Formula & Symmetry & System & Functional & Theoretical band gap [eV] & observed \\
\hline
4H-SnS2 & P63mc & - & r²SCAN+D3(BJ) & 1.59 & band gap = 2.22 eV (4-layer polytype, optical absorption) \\
Au2GaSb & #160 & - & HSE06 hybrid DFT & 0.00 & - \\
ordered BaS0.25Se0.75 & #47 & - & r2SCAN meta-GGA & 2.40 & - \\
Hf2ZrSSe5 & #8 & (001) plane strained biaxially by -1% & HSE06+D3 & 1.04 & - \\
AlN & #216 & - & GW (G0W0 from PBE) & 4.65 & band gap = 5.34 eV (zincblende) \\
VNb2W3 & #123 & - & HISS & 0.00 & - \\
A15 V3Ga & - & - & optB88-vdW & 0.00 & band gap = 0 eV (β, Cr3Si type, a metal, no gap) \\
Fr2CdH4 & #139 & applied [001]–[110] shear of +5.4% & r²SCAN+D3(BJ) & 1.93 & - \\
alpha-HgS & - & - & HSE06+D3(BJ) & 2.09 & band gap = 2.1 eV (cinnabar (alpha), direct) \\
ZrNbN2 & #123 & applied [110]–[001] shear of +3.38% & HSE06 hybrid DFT & 0.00 & - \\
LiHgBr3 & #12 & (001) plane strained biaxially by +0.5% & HSE06+D3(BJ) & 3.02 & - \\
HfPtAl & #194 & lattice parameters set to TiPtAl values & r2SCAN meta-GGA & 0.00 & - \\
ZnIn2 & #65 & lattice parameters set to MgIn2 values & HISS & 0.00 & - \\
ZnPd2Cu & #225 & - & HISS+SOC & 0.00 & - \\
In2GaP3 & P3m1 & -1.5% biaxial strain in the (0001) plane & HSE06 hybrid DFT & 1.48 & - \\
HfPtNiZn & F-43m & - & HSE12+SOC & 0.00 & - \\
ordered Sn0.25Si0.75 & #59 & -1.5% strain applied along the [010] axis & HSE06 hybrid DFT & 0.85 & - \\
Tl2O2ClBr & #25 & - & DD-r²SCANH+SOC & 2.25 & - \\
Zr3AlC2 MAX phase & - & - & HISS & 0.00 & - \\
Ba2RhTaO6 & #225 & - & HSE06 hybrid DFT & 3.09 & - \\
CaSiO2S & #99 & - & HSE06 hybrid DFT & 2.45 & - \\
Mg3Zr2 & R-3m & +2% biaxial strain in the (0001) plane & DFT (PBEsol) & 0.00 & - \\
ZnY2O4 & Fd-3m & - & HSE06 hybrid DFT & 4.25 & - \\
KAuH2 & #166 & - & HSE06 hybrid DFT & 4.11 & - \\